First-principles data

Q: What does evGW@r2SCAN give for KTlCl4 [No. 88] ((100)-plane biaxial strain: +1.5%)?
A: The calculated VBM–CBM gap is 6.07 eV.

Task: estimate the HSEsol result for rock-salt vanadium nitride [No. 225] (at a pressure of 16 GPa).
Answer: calculated VBM–CBM gap 0.00 eV
When VN (NaCl type, Fm-3m) at ambient pressure is measured, the band gap is 0 eV (a metal, no gap).

Q: What does HISS give for infinite-layer SrCuO2 [No. 123]?
A: The calculated VBM–CBM gap is 0.00 eV.
In the lab, SrCuO2 (Cmcm) shows a band gap of 1.42 eV (single crystal, 300 K, polarized absorption).

Q: What does LDA give for ordered AlP0.4As0.6 [No. 44]?
A: The calculated VBM–CBM gap is 1.27 eV.

Q: What does r2SCAN+D3(BJ) give for ZrPtS3Se [No. 8] (using the ZrSnS3Se cell parameters)?
A: The calculated VBM–CBM gap is 0.61 eV.

Q: What does HSEsol give for NaBiSn2O6 [P4/mmm]?
A: The calculated VBM–CBM gap is 3.43 eV.

Task: estimate the PBEsol result for KNa2Au3AsP [No. 8] (ordered variant in R3m) (remark: doubtful: the gap is so narrow that the bands may be crossed or inverted).
Answer: calculated VBM–CBM gap 0.11 eV

Task: estimate the HSE06 result for 21H-SiC [P3m1] (-2% biaxial strain in the (0001) plane).
Answer: calculated VBM–CBM gap 2.38 eV
In the lab, unstrained SiC (phase not stated) shows a band gap of 3.0 eV (indirect).

Q: What does r2SCAN give for ordered Sn0.1Ge0.3Si0.6 [No. 44] (+1.5% shear, axes [001] and [010])?
A: The calculated VBM–CBM gap is 0.26 eV.

Task: estimate the HSE06 result for Mn5Pd [P-62m].
Answer: calculated VBM–CBM gap 0.00 eV

Task: estimate the HSE06+D3(BJ) result for Bi6S4Se2Te3 [No. 8].
Answer: calculated VBM–CBM gap 0.79 eV

Q: What does WC give for WCu [No. 51]?
A: The calculated VBM–CBM gap is 0.00 eV.

Task: estimate the mTASK result for Sr2GeTe4 [P21/m].
Answer: calculated VBM–CBM gap 1.30 eV

Task: estimate the HSE06 result for Hf3BN2 [No. 71].
Answer: calculated VBM–CBM gap 0.00 eV

Q: What does HSE06 give for ordered In0.5Ga2.5BP4 [No. 160]?
A: The calculated VBM–CBM gap is 0.81 eV.

Q: What does TASK give for PbZn5S4Te2 [No. 146]?
A: The calculated VBM–CBM gap is 3.26 eV.

Q: What does r2SCAN give for iridium tetrafluoride (IrF4) [No. 43] ((100)-plane biaxial strain: +0.5%)?
A: The calculated VBM–CBM gap is 0.30 eV.

Q: What does PBEsol0 give for Hg3SeTe2 [No. 9]?
A: The calculated VBM–CBM gap is 0.61 eV.

Q: What does HSE06@PBE give for Zn6SSe2Te3 [Pm] (+3% biaxial strain in the (001) plane, other dimensions held)?
A: The calculated VBM–CBM gap is 1.69 eV.

Q: What does PBE0-1/3 give for thortveitite-type indium germanate ((100)-plane biaxial strain: -1.2%)?
A: The calculated VBM–CBM gap is 5.55 eV.
Experimentally, unstrained In2Ge2O7 (C2/m) has a band gap of 4.43 eV.

Task: estimate the PBEsol result for AuCoO2 [No. 194] (-1.5% [0001] uniaxial strain) (remark: doubtful: the gap is so narrow that the bands may be crossed or inverted).
Answer: calculated VBM–CBM gap 0.11 eV

Task: estimate the revTPSS result for 3R-tungsten disulfide [No. 160].
Answer: calculated VBM–CBM gap 1.08 eV
In experiments on it, the optical gap is 2.07 eV (3R).

Q: What does PBEsol give for ordered Ge1.25Si1.75C [No. 6] (at a pressure of 20 GPa)?
A: The calculated VBM–CBM gap is 0.00 eV.

Q: What does PBEsol give for TlAlPAs [No. 109] (using the InAlPAs cell parameters)?
A: The calculated VBM–CBM gap is 0.00 eV.

Q: What does HSE06 give for URe2 [No. 63] ((001)-plane biaxial strain: +3%)?
A: The calculated VBM–CBM gap is 0.00 eV.

Task: estimate the HSE06 result for W2VSnS8 [P3m1].
Answer: calculated VBM–CBM gap 0.00 eV

Q: What does r2SCAN+rVV10 give for gamma-GeTe [Pnma] (at 1 GPa) (remark: doubtful: the gap is so narrow that the bands may be crossed or inverted)?
A: The calculated VBM–CBM gap is 0.04 eV.
Experiment gives GeTe (distorted rock salt, R3m) at ambient pressure a band gap of 0.6 eV.

Q: What does LDA give for SrBi2SnO6 [R3] (-2.4% biaxial strain in the (10-10) plane, other dimensions held) (remark: doubtful: the cells may differ in a second way, such as a distortion that only some of them made, so their differences needn't come from the stated change)?
A: The calculated VBM–CBM gap is 2.87 eV.

Task: estimate the GW (G0W0 from r2SCAN) result for Ga5As2Sb3 [I-4m2] (+1.6% uniaxial strain along [110]).
Answer: calculated VBM–CBM gap 0.86 eV

Q: What does HSE06 give for Ag2CdGeTe4 [No. 121] (-4.5% strain along [100], no Poisson relaxation)?
A: The calculated VBM–CBM gap is 0.55 eV.

Q: What does HSE06 give for Cr6SnP [No. 200]?
A: The calculated VBM–CBM gap is 0.00 eV.

Task: estimate the DSH result for Bi2AlS4Cl [C2/m].
Answer: calculated VBM–CBM gap 2.76 eV